Calculations on MgZn3Se2Te2 [Pm] (lattice parameters set to CdZn3Se2Te2 values) with HSE06 yield a calculated smallest direct gap of 1.785 eV.
Calculations on the indium aluminum gallium selenide In2AlGaSe4 [I-42m] with HISS yield a calculated smallest direct gap of 0.486 eV.
Calculations on AgAl2Te3I [Cm] with PBEsol yield a calculated smallest direct gap of 1.168 eV.
Calculations on the barium strontium molybdenum oxide BaSrMo2O8 [Pm] (ε_biax = +1.6% in the (100) plane) with N12 yield a calculated smallest direct gap of 4.020 eV. As measured, BaSrMo2O8 (alloy, I41/a) has a band gap of 4.71 eV (nanostructure, UV-visible absorption).
Calculations on Y2In3Ga3P8 [P3m1] with HSE06 yield a calculated smallest direct gap of 1.282 eV.
With HSE06, we obtain for KCuCl2 [I-42d] (+1.5% biaxial strain in the (001) plane) a calculated smallest direct gap of 2.982 eV.
Calculations on the magnesium mercury zinc sulfide MgHgZnS3 [P3m1] with LDA yield a calculated smallest direct gap of 0.839 eV.
With TASK, we obtain for Pb2SnS2Te [P-3m1] a calculated smallest direct gap of 1.000 eV.
With HSE06, we obtain for the scandium gallium aluminum nitride ScGaAl2N4 [P2/m] a calculated smallest direct gap of 3.136 eV and a hole mass (harmonic mean over directions) of 0.553 m_e.
With GW (G₀W₀@HSE06), we obtain for the indium gallium aluminum antimonide In2GaAlSb4 [Pmm2] a calculated smallest direct gap of 0.887 eV.
With r2SCANh, we obtain for the scandium aluminum nitride ScAl5N6 [P3m1] a calculated smallest direct gap of 4.123 eV.
With HSE06, we obtain for CaZn4SeTe4 [Imm2] a calculated smallest direct gap of 2.044 eV.
Calculations on Cd7S2Se2Te3 [R3m] with HSE06 yield a calculated smallest direct gap of 0.852 eV.
With AM05, we obtain for B1 magnesium oxide (-2% uniaxial strain parallel to [001]) a calculated smallest direct gap of 4.916 eV. In the lab, unstrained MgO (rock-salt, Fm-3m) shows a band gap of 7.8 eV (approximate).
With HSE06, we obtain for the lead magnesium tin telluride PbMgSnTe3 [Imm2] a calculated smallest direct gap of 1.224 eV.
With HSE06, we obtain for Rb2KAu3Bi2 intermetallic [R-3m] a calculated smallest direct gap of 1.625 eV, a hole mass (harmonic mean over directions) of 0.436 m_e, a shear modulus (Hill average) of 5.43 GPa, a Young's modulus (Hill average) of 14.64 GPa, an elastic constant C11 of 24.85 GPa and an elastic constant C12 of 8.25 GPa.